Simulation summary

Within evGW0@PBEsol, ScIn4GaN6 (P3, #143) is found to have a calculated largest E_g near the Fermi energy of 1.249 eV and a calculated HOMO-LUMO gap of 1.249 eV.

Within HSE12, an In-on-Bi substitution in Bi2Se3O10 (C2/c, #15) (1 in every 4 substituted) is found to have a calculated largest E_g near the Fermi energy of 5.020 eV and a calculated HOMO-LUMO gap of 5.020 eV.

Within r2SCAN+D3(BJ)-ATM, a S-on-Cl substitution (next to 1 V) in K2VCl3F (Immm, #71) (1 in every 15 substituted) (remark: not the ground state; doubtful) is found to have a calculated largest E_g near the Fermi energy of 0.872 eV.

Within DFT-HSE06, a Ga-on-In substitution (site 7 of 7) in In7NP3As3 (Imm2, #44) (1 in every 14 substituted) is found to have a calculated largest E_g near the Fermi energy of 0.438 eV and a calculated HOMO-LUMO gap of 0.438 eV.

GdCuO2 (P63/mmc) was studied in B1WC, where its calculated largest E_g near the Fermi energy equals 3.877 eV, its calculated HOMO-LUMO gap equals 3.877 eV and its maximum site-projected spin moment equals 6.821 μB.

Within DFT-r2SCAN, Pb3Sn2S3Te2 (Cm) is found to have a calculated largest E_g near the Fermi energy of 0.753 eV and a calculated HOMO-LUMO gap of 0.753 eV.

A Rh-on-Ca substitution in orthorhombic calcium difluoride (1 in every 8 substituted) was studied in LAK (remark: doubtful), where its calculated largest E_g near the Fermi energy equals 2.599 eV. In the lab, undoped CaF2 (Fm-3m) shows a band gap of 12.0 eV (approximate value).

Within DFT-HSE06, a neutral H vacancy (site 2 of 2) in KGeH3 (Pmn21) (40-atom cell) (remark: doubtful) is found to have a calculated largest E_g near the Fermi energy of 1.764 eV.

Ti substituting for Lu in Lu2Sn2O7 (Fd-3m) (1 in 8) was studied in DFT-PBEsol (remark: doubtful: the moment doesn't fit the electron count, so bands are partly filled on this k-mesh), where its calculated largest E_g near the Fermi energy equals 2.667 eV and its calculated HOMO-LUMO gap equals 0.000 eV.

A neutral Ag vacancy in CoAg3C6N6 (P-31m, #162) (periodic cell with 32 atoms) was studied in DFT-HSE06, where its calculated largest E_g near the Fermi energy equals 4.352 eV, its calculated HOMO-LUMO gap equals 0.528 eV, its net magnetic moment of the simulation cell (spin only) equals 1 μB and its maximum site-projected spin moment equals 0.296 μB.

Within DD-PBE0, Y substituting for V in ilmenite-type CuVO3 (R-3) (1 in 8) is found to have a calculated largest E_g near the Fermi energy of 0.485 eV, a calculated HOMO-LUMO gap of 0.000 eV, a net magnetic moment of the simulation cell (spin only) of 2 μB and a maximum site-projected spin moment of 0.369 μB.

Within DFT-r2SCAN, Li4CuCl5 (R3m, #160) is found to have a calculated largest E_g near the Fermi energy of 2.265 eV and a calculated HOMO-LUMO gap of 2.265 eV.

Within HISS, an In-on-Al substitution in aluminum(III) oxide (Al2O3) (Pbcn, #60) (1 in every 16 substituted) (remark: doubtful: the cell isn't fully relaxed) is found to have a calculated largest E_g near the Fermi energy of 8.121 eV and a calculated HOMO-LUMO gap of 8.121 eV. When undoped Al2O3 (phase not stated) is measured, the band gap is 9.2 eV.

Within DFT-PBEsol, a P-on-Se substitution (next to 3 Cu and 1 Ta) in Cu6TaNbSe8 (I-4m2, #119) (1 in every 16 substituted) is found to have a calculated largest E_g near the Fermi energy of 1.230 eV and a calculated HOMO-LUMO gap of 0.000 eV.

Within B3LYP, a Ca-on-Mg substitution in MgMoF5 (C2/c, #15) (1 in every 4 substituted) (remark: not the ground state) is found to have a calculated largest E_g near the Fermi energy of 3.405 eV, a calculated HOMO-LUMO gap of 3.405 eV, a net magnetic moment of the simulation cell (spin only) of 12 μB and a maximum site-projected spin moment of 1.972 μB.

Within DFT-HSE06, a Zn-on-Ti substitution in beta-dialuminium titanium pentaoxide (1 in every 6 substituted) (remark: doubtful: the moment doesn't fit the electron count, so bands are partly filled on this k-mesh) is found to have a calculated largest E_g near the Fermi energy of 3.358 eV, a calculated HOMO-LUMO gap of 0.000 eV, a net magnetic moment of the simulation cell (spin only) of 1 μB and a maximum site-projected spin moment of 0.204 μB.

RbLiCrO4 (P31c, #159) was studied in DFT-HSE06, where its calculated largest E_g near the Fermi energy equals 4.571 eV and its calculated HOMO-LUMO gap equals 4.571 eV.

Within GW (G₀W₀@r2SCAN), a Cl-on-F substitution in PtS4F (P-1, #2) (1 in every 4 substituted) is found to have a calculated largest E_g near the Fermi energy of 2.790 eV and a calculated HOMO-LUMO gap of 2.790 eV.

A Ga-on-Al substitution in delafossite silver aluminium oxide (R-3m, #166) (1 in every 7 substituted) was studied in r2SCAN+D4, where its calculated largest E_g near the Fermi energy equals 1.798 eV and its calculated HOMO-LUMO gap equals 1.798 eV. As measured, undoped AgAlO2 (R-3m) has an optical gap of 3.6 eV (powder, diffuse reflectance).

A N-on-S substitution (site 2 of 3) in Zr2TiS6 (P-3m1, #164) (1 in every 24 substituted) was studied in r2SCAN+D3(BJ), where its calculated largest E_g near the Fermi energy equals 0.406 eV and its calculated HOMO-LUMO gap equals 0.000 eV.

Within DD-RSH-CAM, Zr substituting for Ta in Ba4Ta2O9 (P63/m) (1 in 4) (remark: doubtful) is found to have a calculated largest E_g near the Fermi energy of 3.859 eV.

A neutral Se vacancy (next to 2 Ba and 4 Ca) in Ba3CaSe4 (P4/mmm) (32-atom cell) was studied in DFT-HSE06, where its calculated largest E_g near the Fermi energy equals 2.202 eV and its calculated HOMO-LUMO gap equals 0.112 eV.

Within DFT-r2SCAN, a P-on-S substitution (site 1 of 3) in BeLa3LuS7 (P6_3, #173) (1 in every 14 substituted) is found to have a calculated largest E_g near the Fermi energy of 1.278 eV and a calculated HOMO-LUMO gap of 0.000 eV.

Within DD-r2SCANH+SOC, TaNbO4 (I4_1, #80) is found to have a calculated largest E_g near the Fermi energy of 2.017 eV and a calculated HOMO-LUMO gap of 1.156 eV.

Within DFT-HSE06, a Sn-on-Si substitution (site 2 of 3) in Si6CGe5 (C2, #5) (1 in every 24 substituted) (remark: doubtful: the cell isn't fully relaxed) is found to have a calculated largest E_g near the Fermi energy of 0.718 eV and a calculated HOMO-LUMO gap of 0.718 eV.

Within HSE06+D3(BJ), a Ge-on-Bi substitution (site 2 of 5) in Bi5SbS4Te5 (Cm, #8) (10% Ge doping) is found to have a calculated largest E_g near the Fermi energy of 0.586 eV and a calculated HOMO-LUMO gap of 0.000 eV.

Within DFT-HSE06, a Ge-on-In substitution (site 3 of 4) in In4TeS3 (Pm, #6) (25% Ge doping) is found to have a calculated largest E_g near the Fermi energy of 0.279 eV and a calculated HOMO-LUMO gap of 0.000 eV.

Ge substituting for Al (site 3 of 4) in Ga3Al4As2Sb5 (P1) (1 in 8) was studied in SCAN+rVV10, where its calculated largest E_g near the Fermi energy equals 0.456 eV and its calculated HOMO-LUMO gap equals 0.000 eV.

A Eu-on-La substitution in 3R-LaCuO2 (12.5% Eu doping) was studied in DFT-HSE06 (remark: doubtful), where its calculated largest E_g near the Fermi energy equals 2.375 eV.

An Au-on-Al substitution (6-fold site) in brownmillerite C2A (1 in every 8 substituted) was studied in PBEsol+D3, where its calculated largest E_g near the Fermi energy equals 2.119 eV and its calculated HOMO-LUMO gap equals 2.119 eV.

Within DFT-HSE06, a C-on-S substitution in indium(II) sulfide (InS) (Pnnm, #58) (6.25% C doping) is found to have a calculated largest E_g near the Fermi energy of 1.491 eV and a calculated HOMO-LUMO gap of 1.020 eV. In the lab, undoped InS (β, orthorhombic, Pnnm) shows a band gap of 2.07 eV (indirect).

A P-on-N substitution in Hf2N2Se (P6_3/mmc, #194) (1 in every 16 substituted) was studied in PBE0-1/3, where its calculated largest E_g near the Fermi energy equals 2.168 eV and its calculated HOMO-LUMO gap equals 2.168 eV.